{"compound": "LaHBr2", "space_group": "P63/mmc", "method": "r2SCAN+rVV10", "calculated minimum vertical gap between the valence and conduction bands [eV]": 4.19}
{"compound": "MnI₂ (manganese(II) iodide)", "space_group": "Pnnm", "method": "DFT-HSE06", "calculated minimum vertical gap between the valence and conduction bands [eV]": 3.34, "crystallographic density Dx [g/cm^3]": 4.99, "experiment": "MnI2 (P-3m1): band gap 4.4 eV (film, 1 layer, scanning tunnelling microscopy and spectroscopy), density 5.01 g/cm³"}
{"compound": "Li₆GdAg₃", "space_group": "C2/m", "method": "DFT-r2SCAN", "maximum local magnetic moment [μ_B]": 7.24, "saturation magnetic polarisation Js [T]": 0.00, "abs(P(EF)) [%]": 0.0, "E(lowest non-FM order) − E(FM) [meV per magnetic atom]": -12}
{"compound": "cubic SrF2", "space_group": "Fm-3m", "method": "DFT-PBE", "crystallographic density Dx [g/cm^3]": 4.15, "ΔE vs. competing phases [meV/atom]": -1366, "crystal binding energy relative to isolated atoms [eV atom⁻¹]": 5.24, "experiment": "density 4.28 g/cm³ (single crystal), cohesive energy 367.1 kcal/mol"}
{"compound": "ReMnB", "space_group": "P6₂22", "method": "DFT-r2SCAN", "ΔHf [eV atom⁻¹]": -0.32}
{"compound": "CaMg", "space_group": "Pm3̄m", "system": "non-spin-polarized", "method": "DFT-PBE", "crystallographic density Dx [g/cm^3]": 1.71, "crystal binding energy relative to isolated atoms [eV atom⁻¹]": 1.79, "N(EF) [per eV per atom]": 0.86}
{"compound": "KCoO3", "space_group": "P63/mmc", "method": "DFT-r2SCAN", "crystallographic density Dx [g/cm^3]": 3.61, "crystal binding energy relative to isolated atoms [eV atom⁻¹]": 4.00, "N(EF) [per eV per atom]": 0.46}
{"compound": "Tl₂MoCl₆", "space_group": "I4/mmm", "method": "r2SCAN+U", "calculated Eg [eV]": 1.03}
{"compound": "NaLaS₂ (sodium lanthanum sulfide)", "space_group": "P6₃mc", "method": "QSGW", "smallest direct gap from quasiparticle self-consistent GW [eV]": 4.95}
{"compound": "Fe₃Pt", "space_group": "P4/mmm", "method": "DFT-r2SCAN", "maximum local magnetic moment [μ_B]": 3.13, "saturation magnetic polarisation Js [T]": 2.07, "abs(P(EF)) [%]": 55, "E(lowest non-FM order) − E(FM) [meV per magnetic atom]": 143, "experiment": "Fe3Pt (Cu3Au (L1_2) type, ordered, Pm-3m): saturation moment per atom 2.2 μB (extrapolated to 0 K, magnetization); Fe3Pt (Pm-3m): ordered moment 2.7 μB (for Fe)"}
{"compound": "NiPtS₂", "space_group": "P4₂/m", "method": "DFT-r2SCAN", "cell volume per atom [Å3/atom]": 15.8}
{"compound": "Mg₂Ga₅", "space_group": "I4/mmm", "method": "DFT-PBE", "crystallographic density Dx [g/cm^3]": 4.86, "ΔE vs. competing phases [meV/atom]": -15, "crystal binding energy relative to isolated atoms [eV atom⁻¹]": 2.42, "N(EF) [per eV per atom]": 0.27}
{"compound": "CuVBr₄", "space_group": "P4̄2c", "method": "DFT-r2SCAN", "cell volume per atom [Å3/atom]": 32.2}
{"compound": "PuCuSn", "space_group": "Pnma", "method": "DFT-r2SCAN", "elastic shear modulus [GPa]": 44, "elastic modulus (E) [GPa]": 110}
{"compound": "BaFeTeO₆", "space_group": "C222₁", "method": "r2SCAN+U", "ΔHf [eV atom⁻¹]": -1.83}
{"compound": "Na₃CuZn₂As₃", "space_group": "P6̄2m", "method": "r2SCAN+rVV10", "net magnetization [μB per atom]": 0.00}
{"compound": "TlLuS₂", "space_group": "P3̄m1", "method": "DFT-r2SCAN", "cell volume per atom [Å3/atom]": 25.4}
{"compound": "LiNiSi", "space_group": "P4/nmm", "method": "DFT-r2SCAN", "cell volume per atom [Å3/atom]": 14.5}
{"compound": "Cs2Zr(BO3)2", "space_group": "R-3m", "method": "DFT-HSE06", "calculated minimum vertical gap between the valence and conduction bands [eV]": 5.19}
{"compound": "RaNiO₂", "space_group": "Cmcm", "method": "r2SCAN+U", "ΔHf [eV atom⁻¹]": -1.87}
{"compound": "Ca₃CoNi₇Cu", "space_group": "R3m", "method": "DFT-r2SCAN", "ΔHf [eV atom⁻¹]": -0.07}
{"compound": "HfOS (hafnium oxysulfide)", "space_group": "P2₁3", "method": "r2SCAN+rVV10", "cell volume per atom [Å3/atom]": 15.1}
{"compound": "LiSrVO₄ (lithium strontium vanadate)", "space_group": "P2₁/c", "system": "compare: mixture", "method": "RPBE", "Eg (RPBE) [eV]": 3.72}
{"compound": "LuMn₄Ge₂", "space_group": "P4₂/mnm", "method": "DFT-r2SCAN", "net magnetization [μB per atom]": 0.00}